orthorhombic Ba$_5$SnGe$_2$ in Fmmm, Rb$_{\mathrm{Ba}}$ defect (14-fold site), substitution level 1/20 / r2SCAN+D3(BJ)-ATM / DOS within ~0.4 eV of E$_F$: 0.518 states/eV per atom
enargite-type Cu$_3$PS$_4$, I$_{\mathrm{S}}$ defect (site 2 of 3), 3.12% I doping / DFT (PBEsol) (remark: doubtful) / calculated largest E$_g$ near the Fermi energy: 0.373 eV
orthorhombic Nb$_3$Mo$_{13}$ in Amm2, neutral C$_{\mathrm{i}}$ defect, 32-atom cell, Mo-rich growth conditions / r2SCAN+SOC (remark: doubtful: it includes the strain energy of another functional's geometry) / formation enthalpy: 1.07 eV
tetragonal BaZn$_2$AsSb in P4/nmm, (100)-oriented surface, 7.3 Å thin film / mBEEF / DOS within ~0.2 eV of E$_F$: 0.381 states/eV per atom
orthorhombic ScAgZrSe$_4$ in Imma, Al$_{\mathrm{Sc}}$ defect, substitution level 1/4 / rev-vdW-DF2 (remark: doubtful: it includes the strain energy of another functional's geometry) / substitutional energy: 2.49 eV
Nd2O2S in P-3m1 / HSE06 hybrid DFT / calculated energy gap: 3.54 eV [experiment: optical gap = 4.28 eV (at an unstated temperature)]
tetragonal YCuOSe in P4/nmm, Li$_{\mathrm{Cu}}$ defect, substitution level 1/8 / r2SCAN+D3(BJ)-ATM / substitutional energy: -1.97 eV
Nb5V in C2/m, (010) surface, 13.6 Å film / DFT (PBEsol) / workfunction: 4.64 eV
orthorhombic Ga$_4$NAs$_2$Sb in Fmm2 / HSE06 hybrid DFT / calculated energy gap: 1.00 eV
vacancy-ordered double perovskite Cs2TeBr6 in Fm-3m / DFT-LDA (remark: doubtful: it includes the strain energy of another functional's geometry) / formation energy per atom: -1.37 eV/atom
Cs2ScCl5 in P4/mmm, Mg substituting for Sc, 1 in 4 / r2SCAN meta-GGA / unit-cell parameter a: 7.425 Å / c-axis length: 5.071 Å / average distance from the dopant site to its 6 nearest neighbors: 2.481 Å / volume change per atom: -1.455 %
tetragonal CaCo$_4$As$_2$ in P4$_2$/mnm, (001)-oriented surface, 9.0 Å thin film / HSE06 hybrid DFT (remark: doubtful: the cells may be in different spin or electronic states, so their differences needn't come from the stated change) / largest local magnetic moment (spin contribution): 2.071 μ_B